Calculated properties

Crystal; Space group; System; Functional; Remark; Result; experiment
Tl2LaCsI6; R3; -; r2SCAN; -; ΔH_f -1.50 eV atom⁻¹; -
CaH4O2Br2; C2/m; -; HSE06; -; calculated E_g 6.16 eV; -
GaSF; R3m; at 8 GPa; rVV10; without LO-TO splitting; maximum zone-center phonon frequency (no LO-TO splitting) 606 1/cm; -
PtRuP; F-43m; -; SevenNet-l3i5 (machine-learned potential); without LO-TO splitting; maximum zone-center phonon frequency (no LO-TO splitting) 185 1/cm; -
Au3Cu5; Cmmm; -; HISS+SOC; -; average volume per atom 14.0 A^3/atom; -
Cr2La2O3Se2; I4/mmm; lattice fixed to that of La2Cr2O3S2; PBEsol; without LO-TO splitting; maximum zone-center phonon frequency (no LO-TO splitting) 505 1/cm; -
WPbF6; R-3; -; SevenNet-0 (machine-learned potential); -; "polycrystalline shear modulus in the Voigt-Reuss-Hill approximation 7.17 GPa; polycrystalline Young's modulus (Hill) 17.43 GPa; elastic tensor component C11 16.44 GPa; elastic tensor component C12 0.48 GPa; elastic tensor component C13 12.51 GPa; elastic tensor component C33 32.91 GPa"; -
tetragonal Pt2Si; -; -; AM05; -; "N(E) within ~0.2 eV of E_F 0.249 states/eV per atom; Fermi-surface average of v_F 10.47 10⁵ m/s"; -
Ni3InAl2; P4/mmm; -; PET-OMat-S (machine-learned potential); -; lowest zone-centre optic mode frequency (negative when imaginary) 97.81 1/cm; -
AlInMg6; Amm2; -; HSE06; -; "polycrystalline shear modulus in the Voigt-Reuss-Hill approximation 15.43 GPa; polycrystalline Young's modulus (Hill) 41.29 GPa; Poisson's ratio from the Hill-averaged bulk and shear moduli 0.338; longitudinal wave velocity of the polycrystalline aggregate 4.814 km s⁻¹; polycrystalline shear wave velocity 2.381 km s⁻¹; Debye temperature Θ_D from the average sound velocity 284.2 K"; -
PbCd3S3Te; P3m1; -; PBEsol; -; calculated E_g 0.43 eV; -
ScRhCu2; I4/mmm; -; LDA; -; "N(E) within ~0.2 eV of E_F 0.285 states/eV per atom; Fermi-surface average of v_F 4.718 10⁵ m/s"; -
Ga3Ca; Pm-3m; -; HSE06; -; lowest zone-centre optic mode frequency (negative when imaginary) 62.35 1/cm; -
SiO2; P6322; +2.4% strain applied along the [0001] axis; PBEsol; -; average volume per atom 16.0 A^3/atom; unstrained SiO2 (P3221): volume 12.55 Å³/atom (diffraction)
CoAuAg2; R3m; -; EAM (force field); -; "polycrystalline shear modulus in the Voigt-Reuss-Hill approximation 40.64 GPa; polycrystalline Young's modulus (Hill) 110.5 GPa; elastic tensor component C11 204.9 GPa; elastic tensor component C12 107.2 GPa; elastic tensor component C13 89.08 GPa; elastic tensor component C33 201.9 GPa"; -
ZnAgPdSc; Imm2; -; HSE06; -; average volume per atom 16.9 A^3/atom; -